[PBE] O3W (P1), (001) biaxial strain, ε = -0.75%: a = 7.338 Å, cell parameter along the b axis = 7.649 Å, unit-cell parameter c = 8.262 Å, crystal density = 5.915 g/cm^3, average nearest-neighbor distance = 1.828 Å, minimum first-shell distance around W = 1.717 Å [lab value: unstrained O3W (P21/c): density = 7.16 g/cm³ (crystalline, approximate)]
[PBEsol] InAlPAs (R3m), +2% biaxial strain in the (0001) plane: average volume per atom = 24.8 Å^3/atom
[r2SCAN] HfHg6Mg (P-6m2), -1.5% [0001] uniaxial strain: electronic density of states near the Fermi level (within about 0.2 eV) = 0.443 states/eV per atom, E(ε) − E(0) = 0.873 meV atom⁻¹, applied uniaxial stress (σ > 0 for tension) = -0.933 GPa
[PBE+D3(BJ)] cubic Br6Cs2Sn: E_f = -1.52 eV atom⁻¹
[optB88-vdW] HfSSe (P3m1), +3% [0001] uniaxial strain: average volume per atom = 24.6 Å^3/atom
[PW91] Hf3O8W (Amm2) (remark: doubtful): electronic density of states near the Fermi level (within about 0.4 eV) = 0.359 states/eV per atom
[PBEsol] CSi5 (P3m1): average volume per atom = 16.6 Å^3/atom
[PBEsol] ordered K0.5Na0.5F (R-3m), +4.5% [11-20]/[0001] shear strain: minimum optical phonon frequency ω_min at the Γ point (imaginary modes negative) = 123.8 cm^-1, mean high-frequency relative permittivity = 1.987
[PBEsol] bcc Ni: net magnetization = 0.55 μB/atom [lab value: Ni (bcc, Im-3m): saturation moment per atom = 0.52 μB (film under 3.5 nm thick on GaAs(001))]
[PBEsol] HfO8Ti2Zr (C222), -1.6% [001] uniaxial strain: longest Zr–X distance (X = first-shell neighbor) = 2.165 Å, strain averaged over the two transverse directions = 0.678 %
[LDA] Fe3Co3Si2 (R3m), -4.5% biaxial strain in the (0001) plane, other dimensions held: net magnetization = 1.27 μB/atom [lab value: unstrained Fe1.5Co1.5Si (alloy, Fm-3m): saturation moment per atom = 1.405 μB (1.8 K, SQUID magnetometry)]
[PBE] O2PtS2Sr2 (Imm2): a = 4.127 Å, cell parameter along the b axis = 4.600 Å, unit-cell parameter c = 14.16 Å, crystal density = 5.763 g/cm^3, average nearest-neighbor distance = 2.283 Å, minimum first-shell distance around O = 2.045 Å
[PW91] ordered AlP0.5As0.5 (Pmm2): E_f = -0.60 eV atom⁻¹
[PBEsol] ordered Sn0.5Si0.5O2 (Ima2): E_f = -2.05 eV atom⁻¹
[PBEsol] WMoN2 (Pmm2) (remark: without LO-TO splitting): maximum zone-center phonon frequency (no LO-TO splitting) = 583 cm^-1
[PBEsol] AlCu3 (Pmm2): average volume per atom = 12.1 Å^3/atom
[PBE] O6SnTi2 (C222), at the lattice parameters of Ti2GeO6: minimum optical phonon frequency ω_min at the Γ point (imaginary modes negative) = -130.0 cm^-1, mean high-frequency relative permittivity = 3.250
[PBE] Cs2I6PbSn (P4/mmm): calculated minimum direct energy gap = 0.867 eV [lab value: Cs2I6PbSn (alloy, Pnma): band gap = 1.35 eV (film, optical absorption onset)]
[PET-OMat-S (machine-learned potential)] AlGaN4Sc2 (Cm): minimum optical phonon frequency ω_min at the Γ point (imaginary modes negative) = 107.2 cm^-1
[GFN1-xTB (tight binding)] Sn2GeSi5 (Cm): average volume per atom = 24.3 Å^3/atom
[SevenNet-l3i5 (machine-learned potential)] BiGaGeSe4 (I-4m2), at a pressure of 3 GPa: average volume per atom = 24.2 Å^3/atom
[PBE] Rb2PdAgF6 (I4/mmm), -2% uniaxial strain along [001]: electronic density of states near the Fermi level (within about 0.2 eV) = 0.382 states/eV per atom
[PBEsol] HfO6Pb2Zr (Fm-3m), at the lattice parameters of Pb2HfTiO6: average nearest-neighbor distance = 2.167 Å, mean bond length between the Zr site and its 6 nearest neighbours = 2.014 Å
[MACE-MPA-0+D3(BJ) (machine-learned potential)] KAgBrI (R3m), at 1 GPa: average volume per atom = 30.5 Å^3/atom
[LDA] Cr2FeSe4 (C2/m), (010) biaxial strain, ε = -3%: longest Se–X distance (X = first-shell neighbor) = 2.491 Å, out-of-plane strain ε⊥ for the (010) orientation = 2.991 %
[LDA] FLi: average electron effective mass = 0.98 m_e
[PBE] rutile MgF2 (P42/mnm), -1.5% biaxial strain in the (001) plane: E(ε) − E(0) = 3.428 meV atom⁻¹, direction-averaged in-plane stress σip (positive for tension) = -2.784 GPa
[LDA] Ge2PbSi (P-4m2), +2.4% [100] uniaxial strain (remark: doubtful): electronic density of states near the Fermi level (within about 0.2 eV) = 0.049 states/eV per atom
[HSE06@PBE] clausthalite (PbSe), -1% [111] uniaxial strain: calculated minimum direct energy gap = 0.744 eV [lab value: unstrained PbSe (rocksalt, Fm-3m): smallest direct gap = 0.29 eV (300 K)]
[PBE] CoNi7Al8 (Pmmm), +1% biaxial strain in the (001) plane: electronic density of states near the Fermi level (within about 0.4 eV) = 0.473 states/eV per atom, spin polarization ratio near the Fermi energy = -3.31 %, largest atomic spin magnetic moment = 0.536 μ_B, E(ε) − E(0) = 1.250 meV atom⁻¹, direction-averaged in-plane stress σip (positive for tension) = 1.855 GPa
[PET-OMAD-S (machine-learned potential)] ordered Al0.75In0.25P (P-43m), -1% [001] uniaxial strain: minimum optical phonon frequency ω_min at the Γ point (imaginary modes negative) = 82.44 cm^-1
[r2SCAN] BiNiSc (F-43m), at the lattice parameters of ScNiSb: calculated E_gap = 0.28 eV